First-principles data

We ran r²SCAN on chalcostibite copper antimony disulphide and found that its lattice constant a is 6.083 Å, its lattice constant b is 3.791 Å, its lattice constant c is 14.56 Å, its density is 4.933 g/cm³ and its mean distance to the nearest neighbour is 2.328 Å. Experimentally, it has a = 6.018, b = 3.796, c = 14.495 Å (diffraction, on the paper's own axes) and a density of 4.95 g/cm³ (chalcostibite, natural mineral).

When SnPbSi2O8 (space group Cmmm) is calculated with PBEsol, the mean electron mass is 0.21 m_e.